{"formula": "α-cristobalite silica (0 0 1) surface", "sg": "P4₁2₁2", "case": "6.9 Å film", "experiment": "SiO2 (amorphous): ionisation energy = 9.4 eV", "xc": "DFT-LDA", "ionization potential [eV]": 8.2}
{"formula": "C₂SiW", "sg": "P3m1", "case": "scandium-on-tungsten substitution (site 1 of 3), 16.7% Sc", "xc": "PW91", "density of states within about 0.4 eV of the Fermi level [states/eV per atom]": 0.375}
{"formula": "hexagonal diamond silicon (10-10) surface", "case": "9.9 Å film, hydrogen-capped", "experiment": "bulk Si (4-layer polytype, P63/mmc): band gap = 1.2 eV (optical transmission)", "xc": "HSE06@PBE", "calculated band gap [eV]": 1.4}
{"formula": "CHf₃N₂", "sg": "P-3m1", "case": "neutral carbon-on-nitrogen antisite defect, under +0.8% of biaxial strain in the (0001) plane ({111} on the underlying cubic axes), 24-atom cell, from the pure elements", "xc": "GGA-PBE", "defect formation energy [eV]": 1.2}
{"formula": "AsCd (0 0 1) surface", "sg": "Pbca", "case": "4.1 Å film", "xc": "PBE+D4", "calculated smallest direct gap [eV]": 1.298}
{"formula": "OP₂Si₂ (0 1 0) surface", "sg": "Cmc2₁", "case": "6.4 Å film", "xc": "PBE0@PBE", "ionization potential [eV]": 6.2}
{"formula": "GaHg₂Pb₂Pt (11-20) surface", "sg": "R-3m", "case": "9.5 Å film", "xc": "GGA-PBE", "work function [eV]": 4.1}
{"formula": "Al₄GaInN₆", "sg": "Cm", "xc": "r2SCAN meta-GGA", "volume [Å³ per atom]": 11}